Calculated properties

When D022 NbAl3 (+2% uniaxial strain along [110]) is calculated with PET-MAD-S 1.6 (machine-learned potential), the lowest zone-centre optic mode frequency (negative when imaginary) is 186.6 cm^-1.

When rock salt CaTe (+1% biaxial strain in the (001) plane) is calculated with HSE06@PBE, the calculated lowest direct band-gap energy E_dir is 3.554 eV.

When ordered Ga0.5Al0.5P (space group P3m1, trigonal) (+2% biaxial strain in the (0001) plane) is calculated with GFN1-xTB (tight binding), the V/N is 22.6 Å3/atom.

When Al2GaN3 (space group Immm) is calculated with GGA-PBEsol, the speed of sound (shear waves, polycrystal) is 6.101 km s⁻¹ and the θ_D from the mean sound velocity is 975.6 K.

When rock salt HfN is calculated with GGA-PBEsol, the a-axis length is 4.497 angstrom, the ρ is 14.06 g/cm3, the average nearest-neighbor distance ⟨d_NN⟩ is 2.248 angstrom and the N–neighbour distance averaged over the 6 closest atoms is 2.248 angstrom. Experimentally, HfN (Fm-3m) has a = 4.54 Å (rock-salt) and a density of 14 g/cm³.

When PbSnSe2 (space group R-3m, rhombohedral) is calculated with GGA-PBEsol, the V/N is 27.4 Å3/atom.

When 3C-SiC (space group F-43m) (+1% biaxial strain in the (001) plane) is calculated with GGA-PBEsol, the harmonic mean of the directional hole effective masses is 0.483 m_e, the energy relative to the unstrained structure is 2.371 meV atom⁻¹ and the average in-plane stress (σ_xx + σ_yy)/2 (tensile > 0) is 4.150 GPa. Experiment gives unstrained SiC (3C, F-43m) a hole mass of 0.45 m_e.

We ran PET-OMAD-S (machine-learned potential) on ε-ZrH2 (space group I4/mmm, tetragonal) (at 15 GPa) and found that its Voigt–Reuss–Hill shear modulus is 41.50 GPa, its VRH-averaged elastic modulus E is 115.8 GPa, its C11 is 284.2 GPa, its C12 is 133.2 GPa, its C13 is 157.1 GPa and its C33 is 208.7 GPa.

When omega-phase Ti (-1.5% biaxial strain in the (0001) plane) is calculated with GGA-PBEsol, the a-axis length is 4.447 angstrom, the c is 2.820 angstrom, the ρ is 4.939 g/cm3, the average nearest-neighbor distance ⟨d_NN⟩ is 2.651 angstrom, the shortest Ti–neighbor distance in the first coordination shell is 2.567 angstrom and the first-shell Ti bond distance (max.) is 2.929 angstrom. Experimentally, unstrained Ti (α, hexagonal close-packed, P63/mmc) has a density of 4.51 g/cm³ (298 K). Experimentally, unstrained Ti (ω, hP2, P6/mmm) has a = 4.625, c = 2.813 Å (metastable, decompressed).

When TaMo2N3 (space group P-62m, hexagonal) is calculated with r²SCAN, the DOS near E_F (about ±0.2 eV) is 0.535 states/eV per atom, the Voigt–Reuss–Hill shear modulus is 187.1 GPa, the VRH-averaged elastic modulus E is 478.9 GPa, the C11 is 643.9 GPa, the C12 is 184.3 GPa and the C13 is 208.3 GPa.

When hexagonal TaB2 is calculated with GGA-PBEsol, the θ_D from the mean sound velocity is 655.5 K. Experiment gives it a Debye temperature of 452 K (calorimetric, low temperature, acoustic modes only convention, low-temperature heat capacity).

We ran PET-OMAD-S (machine-learned potential) on wurtzite BAs (space group P63mc) and found that its C44 is 88.50 GPa, its ν_H is 0.200, its calculated Vickers hardness (empirical relation) is 15.97 GPa, its v_L (polycrystal) is 7.354 km s⁻¹, its speed of sound (shear waves, polycrystal) is 4.504 km s⁻¹ and its θ_D from the mean sound velocity is 619.4 K. Experiment gives BAs (cubic, F-43m) a Poisson's ratio of 0.22. Experiment gives BAs (sphalerite, F-43m) a Knoop hardness of 1900 kgf/mm². Experiment gives BAs (zincblende, F-43m) a Debye temperature of 800 K.

We ran mBJ on rock salt BaTe (-1% biaxial strain in the (110) plane) (remark: doubtful) and found that its effective mass of electrons is 0.42 m_e.

We ran GGA-PBEsol on AlPO4 (space group I-4, tetragonal) (at 12 GPa) (remark: without LO-TO splitting) and found that its ω_max(Γ) is 1075 cm^-1.

We ran GGA-PBEsol on PbMgSe2 (space group R-3m, rhombohedral) (on the lattice of PbCdSe2) and found that its calculated lowest direct band-gap energy E_dir is 0.742 eV.

When RhPtAl2 (space group P4/mmm) is calculated with GGA-PBEsol, the C44 is 100.0 GPa, the direction-averaged Drude plasma frequency is 6.326 eV, the free-carrier plasma energy in the ab plane is 7.122 eV, the Drude plasma energy ħω_p along the c axis is 4.316 eV, the bulk resistivity × MFP, directional mean is 9.853 10⁻¹⁶ Ω m² and the ρλ figure of merit for basal-plane transport is 7.571 10⁻¹⁶ Ω m².

We ran GGA-PBEsol on NaIn (space group Fd-3m, cubic) and found that its bulk modulus is 26 GPa.

We ran PET-OMat-S (machine-learned potential) on Ti2YN (space group P63/mmc, hexagonal) and found that its formation enthalpy is -0.78 eV atom⁻¹.

We ran EAM (force field) on Mo3Ti (space group Pm-3n) and found that its lowest zone-centre optic mode frequency (negative when imaginary) is 160.6 cm^-1.

We ran GGA-PBEsol on HAlO2 (space group Pmn21) (-1.5% biaxial strain in the (001) plane) and found that its effective mass of electrons is 0.40 m_e.

When CdAs2 (space group I4122, tetragonal) (-0.8% biaxial strain in the (001) plane) is calculated with GGA-PBEsol, the lowest zone-centre optic mode frequency (negative when imaginary) is 49.90 cm^-1, the mean κ_lat (T = 300 K) is 3.092 W/(m K), the basal-plane (⊥ c) lattice thermal conductivity at room temperature is 2.213 W/(m K), the κ_L,c(300 K) is 4.850 W/(m K) and the lattice thermal conductivity (κ_xx + κ_yy + κ_zz)/3 at room temperature with one isotope per element is 3.109 W/(m K).

When cubic Li2S (-2% uniaxial strain along [111]) is calculated with PBE0@PBE, the calculated E_gap is 4.92 eV.

We ran r²SCAN on AlB2-type NbB2 (space group P6/mmm, hexagonal) and found that its resistivity ρ at 300 K is 9.8 μΩ-cm. In experiments on it, the resistivity is 12 μΩ cm (C32, hexagonal).

When B2AsSb (space group P-4m2, tetragonal) (at 4 GPa) is calculated with PBEsol+D3(BJ), the calculated lowest direct band-gap energy E_dir is 0.775 eV.

When CsCl-type YIr is calculated with LDA (VWN), the DOS near E_F (about ±0.4 eV) is 0.407 states/eV per atom.

We ran GGA-PBEsol on BAlN2 (space group R3m, rhombohedral) and found that its V/N is 8.2 Å3/atom.

We ran r²SCAN on chalcopyrite CuInSe2 (space group I-42d) (remark: doubtful: so small a gap may close between the k-points) and found that its calculated E_gap is 0.05 eV. Experimentally, it has a band gap of 1.04 eV (chalcopyrite).

When NbVCN (space group P3m1, trigonal) is calculated with SevenNet-0 (machine-learned potential), the Voigt–Reuss–Hill shear modulus is 103.0 GPa, the VRH-averaged elastic modulus E is 273.9 GPa, the C11 is 402.9 GPa, the C12 is 193.7 GPa, the C13 is 154.8 GPa and the C33 is 619.5 GPa.

When B2 RhAl (space group Pm-3m, cubic) (at 1.5 GPa) is calculated with LDA, the calculated E_gap is 0.00 eV.

When ZrNi2Si2 (space group Fmmm, orthorhombic) is calculated with r²SCAN, the DOS near E_F (about ±0.4 eV) is 0.574 states/eV per atom.

We ran PET-OMat-S (machine-learned potential) on cubic CdSe (space group F-43m, cubic) (at 2 GPa) and found that its V/N is 28.7 Å3/atom. In experiments on CdSe (P63mc) at ambient pressure, the volume is 28.05 Å³/atom (diffraction).

When zinc blende GaAs is calculated with LDA, the calculated E_gap is 0.45 eV. Experiment gives GaAs (F-43m) a band gap of 1.43 eV (zincblende).